Simulation summary

We ran PBEsol on Se3 Sn2 Sr1 in Immm, no. 71 (uniaxial strain ε = -2.4% along [010]) and found that its atomic volume is 27 Å^3/atom.

When C₃H₅NS₂ in P1̄, no. 2 (at 6 GPa) is calculated with MACE-MPA-0+D3(BJ) (machine-learned potential), the atomic volume is 9 Å^3/atom. Experiment gives C3H5NS2 (P-1) at ambient pressure a volume of 11.34 Å³/atom (120 K, diffraction).

When monoclinic niobium ditelluride is calculated with MS-B86bl, the atomic volume is 27 Å^3/atom. In experiments on it, the volume is 26.20 Å³/atom (diffraction).

When CH₇P₇O₄ in Pc, no. 7 (+1% (100) biaxial strain) is calculated with r2SCAN+D3(BJ)-ATM, the atomic volume is 15 Å^3/atom.

We ran rev-vdW-DF2 on As1 Te2 in C2/m, no. 12 (uniaxial strain ε = -1% along [100]) and found that its atomic volume is 31 Å^3/atom.

We ran PBEsol on Ga4AlP5 in R3m (+0.8% biaxial strain in the (0001) plane) and found that its atomic volume is 20 Å^3/atom.

When Bi1 O6 Pb2 Sc1 in R3̄, no. 148 (uniaxial strain ε = -0.75% along [0001]) is calculated with HSE06, the atomic volume is 14 Å^3/atom.

When CuZrP2 in P4/nmm is calculated with PET-OMat-S (machine-learned potential), the atomic volume is 15 Å^3/atom.

When In2Al2NAs3 in P-4m2 is calculated with SevenNet-l3i5 (machine-learned potential), the atomic volume is 23 Å^3/atom.

We ran HSE06 on TiNb5Ga2C2 in Amm2 and found that its atomic volume is 15 Å^3/atom.

We ran rVV10 on S8 Sn1 V2 W1 in P2/m, no. 10 and found that its atomic volume is 20 Å^3/atom.

We ran r2SCAN on In3 La1 Mg1 Pt1 in Pmma, no. 51 (-3% (001) biaxial strain) and found that its atomic volume is 22 Å^3/atom.

When ordered Ir₂Si₀.₅Ge₀.₅ in Pmn2₁, no. 31 is calculated with r2SCAN, the atomic volume is 14 Å^3/atom.

When Au3 V1 in Pm3̄m, no. 221 is calculated with LDA, the atomic volume is 16 Å^3/atom.

When Pb1 Te4 Zn3 in R3m, no. 160 is calculated with PET-OMAD-S (machine-learned potential), the atomic volume is 32 Å^3/atom.

When ZrAu3 in Pmmn (+3% biaxial strain in the (010) plane) is calculated with r2SCAN, the atomic volume is 19 Å^3/atom.

When Fe1 Nb2 V3 in R3̄m, no. 166 (-1.6% (0001) biaxial strain) is calculated with r2SCAN, the atomic volume is 14 Å^3/atom.

When Ag3 Cu3 Ti2 in Pmm2, no. 25 (+2.4% (001) biaxial strain) is calculated with r2SCAN, the atomic volume is 15 Å^3/atom.

When NaF5 in I41/amd (at 5 GPa) is calculated with PBEsol, the atomic volume is 12 Å^3/atom.

We ran PBEsol on As4 Ba3 Cu2 Mg2 in P3̄m1, no. 164 and found that its atomic volume is 25 Å^3/atom.

When In1 Mo1 N2 in R3̄m, no. 166 is calculated with PET-OMAD-S (machine-learned potential), the atomic volume is 13 Å^3/atom.

When TlFeSe2 in C2/m (-3% uniaxial strain along [010]) is calculated with HSE06 (remark: not the ground state; doubtful), the atomic volume is 26 Å^3/atom. Experiment gives unstrained TlFeSe2 (C2/m) a volume of 25.75 Å³/atom (diffraction).

We ran PBEsol on Au1 Bi3 In3 in I4mm, no. 107 and found that its atomic volume is 26 Å^3/atom.

We ran PBEsol on ScO₂ (scandium dioxide) in P4₂/mnm, no. 136 and found that its atomic volume is 12 Å^3/atom.

We ran PET-MAD-S 1.6 (machine-learned potential) on Al5 As1 P2 Sb2 in R3m, no. 160 (R3m-ordered, unlike-pair fraction 29%) and found that its atomic volume is 24 Å^3/atom.

When Ba2SrAl2SnSe9 in P-3m1 is calculated with MACE-MPA-0 (machine-learned potential), the atomic volume is 27 Å^3/atom.

When Co1 Te5 in Cmmm, no. 65 is calculated with PBEsol, the atomic volume is 27 Å^3/atom.

We ran r2SCAN on Cu4 Pb1 S4 Se2 Si1 in Cm, no. 8 and found that its atomic volume is 20 Å^3/atom.

We ran rVV10 on C3H9ClSi in P21/m (+2% biaxial strain in the (100) plane) and found that its atomic volume is 11 Å^3/atom. Experiment gives unstrained C3H9ClSi (P21/m) a volume of 11.72 Å³/atom (157 K, diffraction).

When Cl2 F3 I1 Si1 in Cmce, no. 64 (at 0.5 GPa) is calculated with r2SCAN+D3(BJ), the atomic volume is 22 Å^3/atom.

When cubic BaZrO3 in Pm-3m (-1% biaxial strain in the (110) plane) is calculated with PBEsol, the atomic volume is 14 Å^3/atom. Experiment gives unstrained BaZrO3 (Pm-3m) a volume of 14.73 Å³/atom (diffraction).

We ran HSE06 on Ag2 Cs2 Se4 Zr1 in C222, no. 21 (C222-ordered, unlike-pair fraction 100%) and found that its atomic volume is 33 Å^3/atom.